First-principles data

r²SCAN0 predicts that Hg₃SSe₂ [No. 119] (remark: doubtful: the run may have ended in a false, metastable or unconverged electronic or spin state) has a calculated E_gap of 0.24 eV.

LDA+SOC gives Co₄Ni [No. 71] (+2.4% biaxial strain in the (100) plane) a density of states within about 0.2 eV of the Fermi energy of 1.230 states/eV per atom, a maximum spin magnetic moment on a single atom of 1.630 μ_B and a maximum on-site orbital magnetic moment (absolute value) of 0.076 μ_B.

DFT (r2SCAN) gives LaAu5 [P6/mmm] a c-axis resistivity scaling figure of merit (ρ0λ) of 8.738 10⁻¹⁶ Ω m².

TASK gives Cd2As3P [C2] a calculated E_gap of 1.08 eV.

hybrid DFT (HSE06) gives BaCaAg₄S₄ [No. 12] a calculated E_gap of 1.72 eV.

vdW-DF3-opt2 gives Zr₃Ti₃Ge₂Sb [No. 189] a V/N of 18.6 Å3/atom.

DFT (r2SCAN) gives MgAg₂Se₄ [No. 88] (remark: doubtful: the average over energy may be far from the value at the Fermi level itself, and can even change the other way) a density of states within about 0.4 eV of the Fermi energy of 0.299 states/eV per atom.

DFT-PBEsol predicts that ScGeIO₆ [No. 149] has a V/N of 12.9 Å3/atom.

hybrid DFT (HSE06) gives PdSiGe [Pmn21] a calculated E_gap of 0.00 eV.

DFT (r2SCAN) predicts that InGa₂AlP₄ [No. 8] has a cell parameter a of 13.06 Å, a lattice parameter b of 3.933 Å, a c of 6.835 Å, a calculated density of 3.891 g/cm^3, an average nearest-neighbor distance of 2.379 Å and a conventional-cell β of 99.95 °.

hybrid DFT (HSE06) gives V₂PdSi₂ [No. 71] a heat of formation of -0.50 eV/atom.

AFQMC predicts that Tl₂ZnF₄ [No. 139] has an E_coh of 3.530 eV/atom.

DFT (LDA) gives Mg₂PtSi₂ [No. 127] a calculated E_gap of 0.00 eV.

r²SCAN+SOC predicts that Ta₄Nb₄MnFe [No. 65] has a density of states within about 0.2 eV of the Fermi energy of 0.689 states/eV per atom.

DFT-PBEsol predicts that MgZr₄Cu [No. 123] has a V/N of 20.5 Å3/atom.

DFT (r2SCAN) gives Ag₃Sn [No. 25] a calculated density of 9.611 g/cm^3, an average nearest-neighbor distance of 2.922 Å, a cell parameter a of 3.038 Å, a lattice parameter b of 4.744 Å, a c of 5.302 Å and a ⟨d⟩ from the Sn site to its 12 NNs of 3.013 Å. Measurements on Ag3Sn (Pmmn) find a density of 9.83 g/cm³ (aged filings).

PET-OMat-S (machine-learned potential) predicts that Sc4PtIr3 [I4/mmm] has a B0 of 153 GPa.

DFT-PBEsol gives gamma′-Ni3Al [Pm-3m] (+1.6% biaxial strain in the (001) plane) (remark: without LO-TO splitting) a highest phonon wavenumber at q = 0 (without LO–TO splitting) of 341 cm-1.

PET-OMat-S (machine-learned potential) predicts that Zr₂GaBi₃ [No. 115] (remark: without LO-TO splitting) has a highest phonon wavenumber at q = 0 (without LO–TO splitting) of 168 cm-1.

hybrid DFT (HSE06) gives NbWSe2Te2 [P3m1] a density of states within about 0.2 eV of the Fermi energy of 0.427 states/eV per atom.

DFT-PBEsol predicts that Mo₂IrNiCu₂Al₂ [No. 115] has a lowest zone-center optical phonon frequency (negative if imaginary) of 66.22 cm-1.

CHGNet 0.3.0 (machine-learned potential) predicts that WO₃ (tungsten(VI) oxide) [No. 221] (+4.5% shear strain between [001] and [110]) (remark: without LO-TO splitting) has a highest phonon wavenumber at q = 0 (without LO–TO splitting) of 524 cm-1.

DFT (r2SCAN) predicts that Ti₄InGa [No. 12] (remark: doubtful: it relaxed to a cell whose proportions differ from the given one's by over 8%) has a density of states within about 0.2 eV of the Fermi energy of 0.599 states/eV per atom, a VRH shear modulus G of 53.79 GPa, a modulus of elasticity (Hill average) of 140.6 GPa, a ν (Hill average) of 0.306, a longitudinal sound velocity vl (polycrystalline) of 5.657 km/s and a polycrystalline shear wave velocity of 2.988 km/s.

DFT-PBEsol gives FeMn₂Pt₂Ni₄ [No. 71] (remark: not the ground state) a mean interatomic distance between manganese and its 12 nearest neighbouring atoms of 2.581 Å.

DFT (r2SCAN) gives BeSe [P42/mnm] (+2% uniaxial strain along [001]) (remark: without LO-TO splitting) a highest phonon wavenumber at q = 0 (without LO–TO splitting) of 555 cm-1. As measured, BeSe (F-43m) has a highest zone-centre phonon of 501 cm⁻¹ (film, Raman scattering).

r²SCAN+D3(BJ) gives La₂Au₃Ag [No. 25] a density of states within about 0.2 eV of the Fermi energy of 0.749 states/eV per atom.

DFT-PBEsol predicts that Sc₃Ga₂N₅ [No. 12] has an electron band mass of 0.40 m0.

DFT (r2SCAN) gives Sn₂PbSi [No. 5] a density of states within about 0.2 eV of the Fermi energy of 0.058 states/eV per atom, a VRH shear modulus G of 26.00 GPa, a modulus of elasticity (Hill average) of 65.59 GPa, a ν (Hill average) of 0.261, a longitudinal sound velocity vl (polycrystalline) of 3.639 km/s and a polycrystalline shear wave velocity of 2.069 km/s.

MACE-MPA-0 (machine-learned potential) gives Rb3NbSe3Te [R3m] a heat of formation of -1.04 eV/atom.

DFT (r2SCAN) predicts that In₃AuO₆ [No. 2] has a V/N of 12.4 Å3/atom.

HISS predicts that BaCuPF [No. 129] has a B0 of 66 GPa.

SCAN+rVV10 gives Al3InSb4 [P-43m] a V/N of 30.4 Å3/atom.